Computed values

La8Sn5Pb (space group I-4) by DFT-PBEsol => electronic density of states near the Fermi level (within about 0.4 eV) 0.699 states/eV per atom, mixing energy relative to La$_4$Pb$_3$ and La$_4$Sn$_3$ in the I$\bar{4}$3d structure -0.062 meV/atom
Ta$_2$W$_2$SSe$_7$ (space group Pm, no. 6) by r2SCAN+D3(BJ) => electronic density of states near the Fermi level (within about 0.4 eV) 0.317 states/eV per atom
willemite-II Si$_3$N$_4$ (space group I$\bar{4}$3d, no. 220) by DFT-PBE => a-axis length 6.492 Å, density 3.406 g cm⁻³, nearest-neighbor distance averaged over all atoms 1.757 Å, average distance from Si to its 4 nearest neighbors 1.757 Å [observed: Si3N4 (β, P63/m): density = 3.1 g/cm³ (ceramic, hot-pressed)]
Al2GaInN4 (space group P-42m), Zn-on-Al substitution (ZnAl), 25% Zn by DFT-PBE (remark: doubtful: the moment doesn't fit the electron count, so bands are partly filled on this k-mesh) => net spin magnetic moment per cell 0.792 μ_B, maximum site-projected spin moment 0.125 μ_B
In4NP2As (space group R3m), (11-20) surface, 4.1 Å film by DFT (LDA) (remark: doubtful: it includes the strain energy of another functional's geometry) => surface energy 0.54 J/m²
CeAgSb$_2$ (space group P4/nmm, no. 129) by DFT-PBEsol (remark: doubtful) => electronic density of states near the Fermi level (within about 0.2 eV) 1.348 states/eV per atom, spin polarization around the Fermi energy 78.04 %
TaMo2 (space group Cmcm) by MACE-MPA-0 (machine-learned potential) => modulus of rigidity (Hill average) 108.8 GPa, Young's modulus (Voigt–Reuss–Hill average) 291.6 GPa
orthorhombic tridymite (SiO$_2$) (space group C222$_1$, no. 20) by PBE+D3 => theoretical smallest valence-to-conduction band gap at the same k-point 5.542 eV [observed: SiO2 (P42/mnm): optical gap = 8.75 eV (single crystal, 290 K, optical absorption threshold)]
LaAgAl$_3$(100) surface (space group I4mm, no. 107), slab thickness = 8.7 Å by DFT (LDA) => theoretical E$_g$ 0.00 eV
Li$_8$Se$_3$SO$_{16}$ (space group P1, no. 1) by DFT-PBEsol => formation enthalpy -1.62 eV atom⁻¹
c-BN(110) surface, slab thickness = 5.1 Å by DFT-PBE => electron affinity (EA) 3.88 eV [observed: BN (cubic, F-43m): electron affinity = -0.3 eV]
Na$_4$SiO$_4$ (space group P$\bar{1}$, no. 2), neutral v$_\text{Na}$ defect (site 1 of 4), cell size N$_{atoms}$ = 36 by DFT-PBEsol => net spin magnetic moment per cell 1 μ_B, maximum site-projected spin moment 0.117 μ_B